Calculated properties

Ac3Cu3P4 [R-3m]; HSE06; computed band-gap energy: 0.20 eV
Bi2MnO4 [P4_2/mbc]; HSE06; computed band-gap energy: 1.78 eV
delta-lithium aluminium oxide; HSE06; computed band-gap energy: 8.15 eV
Lu5Y6AgO18 [Cm]; HSE06; computed band-gap energy: 2.00 eV
CoGe (cobalt monogermanide) [Pnma]; HSE06; computed band-gap energy: 1.15 eV [experiment: CoGe (P213): band gap = 0 eV (metallic, no gap)]
ZnIn2SnN4 [I-42m]; HSE06; computed band-gap energy: 0.85 eV
GaSbO4 (gallium antimonate) [P2_1/c]; r2SCAN+rVV10; computed band-gap energy: 2.02 eV
Zn2Al2Se5 [Cmc21]; r²SCAN; computed band-gap energy: 2.26 eV
Cd(OH)Cl [P63mc]; HSE06+D3; computed band-gap energy: 4.09 eV
K3NaSn4O6 [R3]; HSE06; computed band-gap energy: 1.79 eV
BeF2 (beryllium difluoride) [R-3m]; HSE06; computed band-gap energy: 10.23 eV
SnGe6Si [P-42m]; HSE06; computed band-gap energy: 0.39 eV